MACE-MPA-0 (machine-learned potential) run on TaTiO4 in #119, +1% [100] uniaxial strain finished: volume = 12.5 Å³/atom
PET-OMat-S+D3(BJ) (machine-learned potential) run on SiSe2 in Ibam finished: volume = 27.1 Å³/atom [experiment: volume 28.28 Å³/atom (diffraction)]
PET-MAD-S 1.6 (machine-learned potential) run on InSn in Cmme, -3% biaxial strain in the (100) plane finished: volume = 26.6 Å³/atom
DFT (PBEsol) run on TiW2MoSi8 in Cmmm finished: formation energy = -0.52 eV/atom
r²SCAN+rVV10 run on Bi3Sr2Rb5 in #139 finished: theoretical smallest direct gap = 0.185 eV
DFT (PBEsol) run on BeSnTe2 in #166, at 3 gigapascals finished: lattice constant a = 3.941 Å, lattice constant c = 20.70 Å, density = 6.850 g/cm³, mean distance to the nearest neighbour = 2.766 Å, mean distance from the Be site to its 6 nearest neighbours = 2.664 Å
DFT (PBEsol) run on ordered Hf0.2Zr0.4Ti0.4N in #166 finished: density of states within about 0.2 eV of the Fermi level = 0.371 states/eV per atom
DFT (PBE) run on Ni6ZrCaSi4 in #191 finished: density = 6.035 g/cm³, mean distance to the nearest neighbour = 2.432 Å, lattice constant a = 5.100 Å, lattice constant c = 7.278 Å, mean distance from the Ni site to its 8 nearest neighbours = 2.445 Å